A neutral Pb vacancy in KPbIrH6 [P3m1] (72-atom cell, from the pure elements) was studied in r2SCAN meta-GGA, where its defect formation energy equals 2.38 eV.
A Si-on-As substitution (site 2 of 3) in CuSn2As3 [Cc] (1-in-18 replacement) was studied in PET-OMat-S (machine-learned potential), where its substitution energy equals 0.57 eV.
A Si-on-C substitution (site 2 of 2) in W4C3 [I4/mmm] (1-in-15 replacement) was studied in r²SCAN+SOC, where its substitution energy equals 3.31 eV.
the Sc5RhIn4(101) surface [P4/mmm] (12.5 Å slab) was studied in DFT (PBEsol) (remark: doubtful), where its spin polarisation near the Fermi level equals 4.34 %.
the Fe2C(010) surface [Pbcm] (9.7 Å slab) was studied in HSE06 hybrid DFT (remark: doubtful: it includes the strain energy of another functional's geometry), where its surface energy equals 2.35 J/m2.
the BaIn2Te4(100) surface [P4/nbm] (12.7 Å slab) was studied in r²SCAN+D3(BJ)-ATM, where its surface energy equals 0.30 J/m2.
The (110) surface of Fe2NiP [I-4] (12.5 Å film) was studied in DFT (PBEsol), where its net moment equals 0.97 μB/atom.
Within HSE06 hybrid DFT, the (110) surface of AgCuAu2Sn2 [Cmme] (10.6 Å film) is found to have a work function of 4.34 eV.
Within r²SCAN+SOC, Hf2WAl2Ga [C2/m] is found to have an energy of formation of -0.40 eV/atom.
The (001) surface of CsBeF3 [P212121] (12.9 Å film) was studied in DFT (PBEsol), where its ionization energy equals 7.16 eV.
A neutral Pd vacancy (4-fold site) in PdAgO2 [C2/m] (24-atom supercell) was studied in optB88-vdW (remark: doubtful: the moment doesn't fit the electron count, so bands are partly filled on this k-mesh), where its net spin moment of the cell equals 0.773 μB and its largest spin moment on one atom equals 0.112 μB.
Within r²SCAN+rVV10+SOC, a neutral S vacancy (site 3 of 5) in Hf2ZrTi2S10 [P-3m1] (45-atom cell, from the pure elements) (remark: doubtful: it includes the strain energy of another functional's geometry) is found to have a defect formation energy of 4.44 eV.
Within MS0, the Pb2SnSeTe2(11-20) surface [P3m1] (4.4 Å slab) (remark: doubtful: it includes the strain energy of another functional's geometry) is found to have a surface energy of 0.20 J/m2.
The (11-20) surface of Ba2AuO2I [R-3m] (6.5 Å film) was studied in BEEF-vdW, where its ionization energy equals 4.11 eV.
Within HSE12, chalcopyrite BeGeN2 is found to have a theoretical band gap of 4.87 eV. In the lab, BeGeN2 (Pmc21) shows a band gap of 4.9 eV (powder, diffuse reflectance).
A C-on-N substitution (site 4 of 8) in Y3Sc5N8 [Cm] (1-in-16 replacement) was studied in DFT-LDA (remark: doubtful: it includes the strain energy of another functional's geometry), where its substitution energy equals 4.98 eV.
Within r2SCAN meta-GGA, the (010) surface of Fe2CoNi3 [Cmmm] (20.9 Å film) is found to have a surface energy of 2.58 J/m2.
Within r2SCAN meta-GGA, a (010) film of Ti2Al (about 9 Å thick) is found to have a theoretical band gap of 0.00 eV.
The (10-10) surface of Y3Rh2Au3 [P-62m] (12.3 Å film) was studied in DFT (PBEsol), where its surface energy equals 1.61 J/m2.
Pt9Sn2Bi [P4/mmm] was studied in r²SCAN+SOC, where its density of states within about 0.4 eV of the Fermi level equals 0.463 states/eV per atom.
the BaYCuSe3(010) surface [P21/m] (8.2 Å slab) was studied in DFT (PBEsol), where its ionization energy equals 4.74 eV.
Ti4W [P21/m] was studied in r2SCAN meta-GGA, where its density of states within about 0.2 eV of the Fermi level equals 1.233 states/eV per atom.
Sn substituting for Hf in HfTaN2 [P-3m1] (1 in 9) was studied in HSE06 hybrid DFT, where its density of states within about 0.4 eV of the Fermi level equals 0.264 states/eV per atom.
Be2ZnCd2SSe4 [Cm] was studied in DFT (PBEsol), where its hole mass (harmonic mean over directions) equals 0.693 m_e and its energy of mixing from Be2Cd3SSe4 and Be2Zn3SSe4 in the Imm2 structure equals 5.587 meV/atom.
A neutral S vacancy (site 1 of 2) in ordered CdS0.8Se0.2 [R-3m] (30-atom supercell) was studied in r2SCAN meta-GGA, where its mean outward shift of the defect site's first shell of neighbours equals 0.073 Å and its largest shift of a host atom equals 0.074 Å.
KAuTe2 [P4/mbm] was studied in SCAN+rVV10, where its theoretical smallest direct gap equals 1.201 eV.
Ni2AuSn [I4/mmm] was studied in vdW-DF3-opt1, where its theoretical band gap equals 0.00 eV.
Within PET-OMat-S (machine-learned potential), a neutral Pd vacancy (6-fold site) in Ca3Pd7Ag2 [C2/m] (36-atom cell, from the pure elements) is found to have a defect formation energy of 1.65 eV.
CsKLaBiSe4 [P2/m] was studied in r2SCAN meta-GGA (remark: doubtful), where its mean electron mass equals 0.39 m_e.
the LaZrTe3(110) surface [C2/m] (7.8 Å slab) was studied in HSE06 hybrid DFT, where its theoretical smallest direct gap equals 0.531 eV.
Within r2SCAN meta-GGA, Sr4Zn2N2AsP [Pm] is found to have a volume of 22.2 Å³/atom.
Within optB88-vdW, Cd7Se3Te4 [P1] is found to have a theoretical widest gap near the Fermi level of 0.368 eV and a theoretical gap between filled and empty levels of 0.368 eV.